Calculated properties

| Crystal | Symmetry | System | lab value | Functional | Remark | Result |
|---|---|---|---|---|---|---|
| Mo$_{2}$Se$_{3}$Te | P3m1, No. 156 | neutral molybdenum vacancy defect ($\mathrm{Vac_{Mo}}$) (next to 3 Se and 3 Te), 24-atom cell | - | PBE+D3(BJ) | doubtful: the moment doesn't fit the electron count, so bands are partly filled on this k-mesh | net spin moment of the cell 0.732 μB; largest spin moment on one atom 0.077 μB |
| zircon-type YAsO$_{4}$(110) slab | I4$_{1}$/amd, No. 141 | 7.5 Å film | - | DFT (r2SCAN) | - | electron affinity 3.66 eV |
| KH$_{2}$PO$_{3}$Te | Cm, No. 8 | silicon replacing phosphorus ($\mathrm{Si_{P}}$), 1 in 4 | - | DFT (r2SCAN) | - | net spin moment of the cell 1 μB; largest spin moment on one atom 0.192 μB |
| NiSi2 | Fm-3m | - | volume 13.17 Å³/atom (diffraction) | PET-MAD-S 1.6 (machine-learned potential) | - | volume 12.9 Å³ per atom |
| rhombohedral Sb$_{2}$Se$_{3}$ | - | two-dimensional crystal, 3 layers | Sb2Se3 (Pnma): electron affinity 4.15 eV | rev-vdW-DF2 | - | electron affinity 5.17 eV |
| Pb$_{6}$SiO$_{8}$ | P6$_{3}$mc, No. 186 | neutral silicon on the lead site ($\mathrm{Si_{Pb}}$) (site 1 of 2), 30-atom cell, from the pure elements | - | DFT (r2SCAN) | doubtful: it includes the strain energy of another functional's geometry | formation energy -0.74 eV |
| MoZrLi$_{2}$O$_{6}$ | R-3, No. 148 | - | - | HSE06@PBE | - | calculated smallest direct gap 4.257 eV |
| Sn$_{5}$GeSi$_{4}$ | Cm, No. 8 | neutral lithium in an interstitial position ($\mathrm{Li_{i}}$), 30-atom cell, from the pure elements | - | PET-OMAD-S (machine-learned potential) | - | formation energy -0.34 eV |
| TaWS4 | Cm | sheet, 1 layer | - | optB88-vdW | - | formation energy -1.05 eV per atom |
| Mo$_{2}$WNbS$_{8}$ | Cm, No. 8 | - | - | PBE+D3(BJ) | - | volume 17.3 Å³ per atom |
| Hg$_{2}$SSe(11-20) slab | P3m1, No. 156 | 8.7 Å film | - | DFT-PBE | - | surface energy 0.11 J/m² |
| Zn$_{3}$Hg$_{2}$S$_{2}$Se$_{3}$ | Cm, No. 8 | neutral mercury vacancy defect ($\mathrm{Vac_{Hg}}$) (next to 3 S and 1 Se), 30-atom cell, from the pure elements | - | DFT-PBEsol | - | formation energy 1.92 eV |